Simulation summary

## orthorhombic Mg4YSc3Ir2 (No. 38), -0.75% equibiaxial strain in (010)
r²SCAN results
volume per atom: 21.5 Å^3/atom

## CsRbK2Cd4As4 (C2/m)
optB88-vdW results
volume per atom: 31.4 Å^3/atom

## trigonal BaTiAs2O8 (No. 164)
r²SCAN results
remark: doubtful
electron band mass: 1.08 mₑ

## Hf2RuRh (P4/mmm)
LDA results
formation enthalpy: -0.82 eV atom⁻¹

## cubic Ti3Ag (No. 223)
OFR2 results
volume per atom: 16.4 Å^3/atom
experiment: Ti3Ag (P4/mmm): volume = 17.31 Å³/atom (diffraction)

## 2H-VTe2
r²SCAN+D3(BJ)+SOC results
density of states within about 0.2 eV of the Fermi energy: 0.178 states/eV per atom
max. atomic spin moment ms: 1.235 μB
maximum absolute local orbital moment: 0.010 μB

## tetragonal ReFe2Ni (No. 123), at p = 2.5 GPa
SOGGA results
remark: doubtful: it relaxed to a cell whose proportions differ from the given one's by over 8%
density of states within about 0.2 eV of the Fermi energy: 0.983 states/eV per atom
average band velocity magnitude at EF: 2.642 10⁵ m/s
spin polarization around the Fermi energy: 13.99 %
max. atomic spin moment ms: 0.604 μB

## tetragonal Na2Mg2PSb (No. 99)
TPSSh results
calculated Eg^dir: 1.513 eV

## C16 Zr2Ni (No. 140)
PET-OMat-S (machine-learned potential) results
remark: without LO-TO splitting
ω_max(Γ): 206 cm⁻¹

## orthorhombic Ca4NBiTe (No. 63)
r²SCAN results
formation enthalpy: -1.39 eV atom⁻¹

## orthorhombic Mg2Pd2Ga (No. 71)
PBEsol results
formation enthalpy: -0.62 eV atom⁻¹

## tetragonal ordered Ba0.5Ca1.5La (No. 123)
PBEsol results
volume per atom: 41.3 Å^3/atom